Calculated properties

[r²SCAN] AgCo₄ (I4/m, no. 87), under biaxial strain of -1.5% in the (001) plane: magnetic moment = 1.46 μ_B/atom
[r²SCAN] CaCoS2O8 (C2/m), -1% uniaxial strain along [100]: magnetic moment = 0.25 μ_B/atom
[SevenNet-l3i5 (machine-learned potential)] MgFeSn2O6 (R3) (remark: without LO-TO splitting): highest Γ-point phonon frequency = 576 cm^-1
[HSE06] Cu2Al2SeTe3 (C2): calculated band gap = 2.03 eV
[optB88-vdW] HfTa₂S₂Se₄ (P3m1, no. 156) (remark: doubtful: it includes the strain energy of another functional's geometry): formation enthalpy = -1.11 eV/atom
[PET-OMat-S (machine-learned potential)] Ti₆AlGa₂N₃ (C2/c, no. 15): B0 = 138 GPa
[r²SCAN] Sn₄Si₉C (Cm, no. 8), uniaxial strain ∥ [001]: +1.6%: longest C bond length in the first coordination shell = 2.176 Å, mean transverse strain ε_trans = -0.298 %
[vdW-DF3-opt2] alpha-arsenic, uniaxial strain ∥ [11̄00]: -2%: energy relative to the unstrained structure = 2.517 meV per atom, stress along the uniaxial loading direction (positive for tension) = -1.845 GPa
[TASK] Mg3Zn3S4Se2 (P3m1): direction-averaged hole mass mh (harmonic mean) = 0.535 mₑ
[PBEsol] RuCo₃GeSi₃ (R3, no. 146), under biaxial strain of -3% in the (0001) plane: perpendicular strain ε⊥ along the (0001) normal = 2.639 %
[PBEsol+D3] CaLa₂O₄ (Cmcm, no. 63) (remark: doubtful: it includes the strain energy of another functional's geometry): formation enthalpy = -3.32 eV/atom
[r²SCAN] VCu₅ (Cmmm, no. 65), at the lattice parameters of VNi₅: mean density of states in a window of roughly ±0.2 eV centred on EF = 0.565 states/eV per atom, spin polarisation near the Fermi level = 24.63 %, maximum local spin moment = 1.840 Bohr magnetons
[PBEsol] CrAl₄ (I4/m, no. 87), spin-restricted: unit-cell edge length a = 6.454 Å, c-axis lattice parameter = 3.417 Å, crystal density = 3.731 g/cm^3, average nearest-neighbor distance = 2.612 Å
[TPSSh] RbAg₂TlSe₂ (P3̄m1, no. 164): calculated direct gap Eg,dir = 0.760 eV
[M06-SX] 2H-barium nickelate (P6₃/mmc, no. 194), under biaxial strain of -2% in the (0001) plane: calculated band gap = 3.65 eV
[r²SCAN+D3(BJ)] ordered Si₀.₈Ge₀.₂S₀.₂Se₁.₈ (Cm, no. 8): ⟨d⟩ from the Si site to its 6 NNs = 2.446 Å
[PET-OMat-S (machine-learned potential)] Ca₂Au₄AgSn₃ (P4̄m2, no. 115): formation enthalpy = -0.46 eV/atom
[r²SCAN] MgZnO2 (C2/m), -1.5% biaxial strain in the (001) plane: energy relative to the unstrained structure = 5.269 meV per atom, mean in-plane stress σ∥ (positive = tensile) = -5.878 GPa
[OFR2] chromium ditelluride (CrTe₂) (Pnnm, no. 58), under biaxial strain of -0.5% in the (001) plane (remark: not the ground state): magnetic moment = 0.00 μ_B/atom; vs measured: unstrained CrTe2 (P-3m1): saturation moment per atom = 0.5667 μB
[MACE-MPA-0 (machine-learned potential)] ScZrFeGe₂ (C2/m, no. 12): formation enthalpy = -0.68 eV/atom
[PET-OMat-S (machine-learned potential)] Mg₂ScCd (I4/mmm, no. 139): elastic constant C44 = 41.40 GPa, Voigt-Reuss-Hill Poisson ratio ν_VRH = 0.296, longitudinal sound velocity vl (polycrystalline) = 4.460 km/s, speed of sound (shear waves, polycrystal) = 2.400 km/s, ΘD (elastic) = 284.2 K
[PET-OMAD-S (machine-learned potential)] Au₆ZnGa (P6̄m2, no. 187): B0 = 146 GPa
[HSE06] zinc-blende MgSe (F-43m), -1.5% biaxial strain in the (001) plane: calculated band gap = 3.65 eV; vs measured: unstrained MgSe (zincblende, F-43m): band gap = 4.0 eV
[HSE12] C₆H₈I₄Hg₂N₂ (P1̄, no. 2), pressurized to 2 GPa: calculated direct gap Eg,dir = 3.114 eV